{"compound": "rock-salt ScAs", "system": "point defect V_Sc^×, 32-atom supercell", "method": "r²SCAN", "density of states within about 0.4 eV of the Fermi level [states/eV per atom]": 0.221}
{"compound": "tetragonal NiRuGe2", "space_group": "P4/mmm", "method": "PET-OMat-S (machine-learned potential)", "bulk modulus [GPa]": 164}
{"compound": "orthorhombic WTaN2", "space_group": "Pmm2", "system": "point defect Ti_Ta, site fraction 1/8", "method": "GGA-PBEsol", "substitution energy [eV]": -1.93}
{"compound": "beta-AlNi", "system": "point defect Co_Ni, site fraction 1/16", "method": "GGA-PBE", "substitution energy [eV]": 0.21}
{"compound": "C14 Laves phase Re2Y", "system": "(10-10) face, 4.7 Å slab", "method": "GGA-PBE", "work function [eV]": 3.12}
{"compound": "BaPI", "space_group": "Cc", "system": "(010) surface, 10.2 Å film", "method": "GGA-PBE", "remark": "doubtful: the cells may differ in a second way, such as a distortion that only some of them made, so their differences needn't come from the stated change", "surface energy [J/m²]": -0.45}
{"compound": "Bi4Te3S3", "system": "sheet", "method": "HSE", "ionization energy [eV]": 5.96}
{"compound": "BaSrRh4Ge4", "space_group": "C2/m", "system": "neutral Rh interstitial, 30-atom cell", "method": "r²SCAN", "density of states within about 0.4 eV of the Fermi level [states/eV per atom]": 0.322}
{"compound": "monoclinic BaSi6N8O", "space_group": "Cm", "system": "vanadium atom occupying a Si lattice site (next to 3 N and 1 O), site fraction 1/12", "method": "GGA-PBEsol", "remark": "doubtful: it relaxed to a cell whose proportions differ from the given one's by over 8%", "net spin moment of the cell [μB]": 0.999, "largest spin moment on one atom [μB]": 0.899}
{"compound": "hexagonal BN", "space_group": "P-6m2", "system": "sheet, 2-layer stack", "method": "DFT-LDA", "computed smallest direct gap [eV]": 4.407, "lab value": "BN (hexagonal (layered), P63/mmc): smallest direct gap = 6.42 eV (film, 300 K, photocurrent excitation spectroscopy)"}
{"compound": "Ge2SSe", "system": "point defect In_Ge (next to 2 S and 1 Se) in a sheet, site fraction 1/16", "method": "GGA-PBEsol", "remark": "doubtful", "net spin moment of the cell [μB]": 0.500, "largest spin moment on one atom [μB]": 0.086}
{"compound": "SrS", "system": "(110) film, thickness: approx. 8 Å", "method": "optB88-vdW", "electron affinity [eV]": 2.26}
{"compound": "sinoite (Si2N2O)", "system": "(010) face, 11.0 Å slab", "method": "GGA-PBEsol", "mean distance to the nearest neighbour [Å]": 1.655, "distance between the film's outermost nuclei [Å]": 9.733, "shortest distance between two atoms [Å]": 1.610}
{"compound": "trigonal Ti2ZrSr3O9", "space_group": "P-3m1", "method": "rigid-ion Morse (force field)", "volume [Å³ per atom]": 12.8}
{"compound": "cubic Ga3AlSb4", "space_group": "P-43m", "method": "revPBE", "remark": "doubtful", "highest zone-centre vibration of the computed cell [cm⁻¹]": 292.8}
{"compound": "TiSnSe4", "space_group": "P2/m", "system": "sheet, 1 layer", "method": "r²SCAN", "work function [eV]": 5.91}
{"compound": "WMo3N4", "space_group": "Cm", "system": "Zr substituting for W (site 1 of 2), 1 in 4", "method": "GGA-PBEsol", "density of states within about 0.4 eV of the Fermi level [states/eV per atom]": 0.419}
{"compound": "monoclinic AlIn2P3", "space_group": "Cc", "system": "(010) face, 3.5 Å slab", "method": "r2SCAN+D3(BJ)", "ionization energy [eV]": 5.74}
{"compound": "2H-LaBr2", "space_group": "P63/mmc", "system": "sheet, 2-layer stack", "method": "PBE+D3(BJ)", "density of states within about 0.2 eV of the Fermi level [states/eV per atom]": 1.472}
{"compound": "1T-HfSe2", "space_group": "P-3m1", "system": "sheet, 3 layers", "method": "HSE", "electron affinity [eV]": 4.89}
{"compound": "trigonal GaIn2Te3", "space_group": "P-3m1", "system": "point defect Sn_Ga, site fraction 1/4", "method": "WC", "remark": "doubtful: it includes the strain energy of another functional's geometry", "substitution energy [eV]": 0.02}
{"compound": "monoclinic GeBiSbTe4", "space_group": "Pm", "method": "HSE", "remark": "doubtful: the step to a band edge, which was taken from another method's bands, may not hold here", "computed band gap [eV]": 0.50, "lab value": "GeBiSbTe4 (trigonal, R-3m): band gap = 0.2 eV"}
{"compound": "monoclinic AlGaInN3", "space_group": "Cm", "method": "GGA-PBE", "computed widest gap near the Fermi level [eV]": 1.230, "computed gap between filled and empty levels [eV]": 1.230}
{"compound": "TiSiC2", "space_group": "Cm", "system": "N substituting for C (site 3 of 10), 1 in 20", "method": "r²SCAN", "remark": "doubtful", "net spin moment of the cell [μB]": 0.439, "largest spin moment on one atom [μB]": 0.069}